MS-PBEl predicts that wolframite-type MnMoO₄ has a total magnetic moment per atom of 0.83 μB per atom.
PBEsol predicts that NiF3 in Pm-3m (on the lattice of TiF3) has a total magnetic moment per atom of 0.36 μB per atom.
HSE06 predicts that Fe₅CoRh₂ in P4₂/mmc has a total magnetic moment per atom of 2.38 μB per atom.
r²SCAN gives TiNb₃Co₈Al₄ in Pm3̄m a total magnetic moment per atom of 0.44 μB per atom.
PBEsol predicts that CoPd4 in I4/m (spins alternating (001) planes) has a total magnetic moment per atom of 0.00 μB per atom.
HSE06 predicts that SrCrF4 in I4/mcm (spins ferromagnetic) has a total magnetic moment per atom of 0.67 μB per atom.
r²SCAN predicts that Sr₂VGeO₆ in Fm3̄m (+2.25% shear strain between [001] and [110]) has a total magnetic moment per atom of 0.10 μB per atom.
PBEsol gives Fe₂CoPd in Cmmm (+1.5% biaxial strain in the (001) plane, other dimensions held) a total magnetic moment per atom of 1.88 μB per atom.
PBEsol gives CrRuIrGa in R3m (+2% uniaxial strain along [1-100], other dimensions held) a total magnetic moment per atom of 0.00 μB per atom.
MVS gives Fe₂Co₃ in R3̄m a total magnetic moment per atom of 2.30 μB per atom.
WC predicts that CsLiFeS2 in Cmme (spins up-up-down) has a total magnetic moment per atom of 0.26 μB per atom.
TM gives CoNi₆Cu₅ in Immm a total magnetic moment per atom of 0.37 μB per atom.
PBEsol predicts that MnFe8Pt2Pd in Amm2 (+4.5% shear strain between [001] and [010]) (remark: not the ground state) has a total magnetic moment per atom of 2.09 μB per atom.
PBEsol predicts that Fe₃Ni₂ in P4/mmm has a total magnetic moment per atom of 1.69 μB per atom. Experimentally, Fe0.6Ni0.4 (alloy, Fm-3m) has a saturation moment per atom of 1.78 μB (magnetisation).
r²SCAN predicts that CaFeSi₂ in Cmcm (at 5 GPa) has a total magnetic moment per atom of 0.00 μB per atom.
OFR2 gives In₂CuMnS₄ in Pmm2 a total magnetic moment per atom of 0.54 μB per atom.
rev-vdW-DF2 gives TiMo₂VTe₈ in Pmm2 a total magnetic moment per atom of 0.04 μB per atom.
HSE06+D3(BJ) predicts that C₂₀H₁₂N₄NiS₈ in P1̄ has a total magnetic moment per atom of 0.04 μB per atom.
WC gives FeNi4Zn3 in P4/mmm (+2% biaxial strain in the (001) plane) a total magnetic moment per atom of 0.44 μB per atom.
HSE06 predicts that PuSb in Pm3̄m has a total magnetic moment per atom of 2.97 μB per atom. Experiment gives PuSb (Fm-3m) a net moment of 0.335 μB/atom (by magnetisation measurements).
PBEsol predicts that VAu4 in I4/m (spins 120° spiral) has a total magnetic moment per atom of 0.00 μB per atom. In experiments on VAu4 (I4/m), the saturation moment per atom is 0.2013 μB (pulsed-field magnetization).
r2SCAN+rVV10 predicts that Fe5Pb in P4/mmm has a total magnetic moment per atom of 2.30 μB per atom.
PBE+U predicts that Ni₃AgO₄ in Fm3̄m has a total magnetic moment per atom of 0.50 μB per atom.
LDA predicts that Co3Ge2S2 in R-3m has a total magnetic moment per atom of 0.07 μB per atom.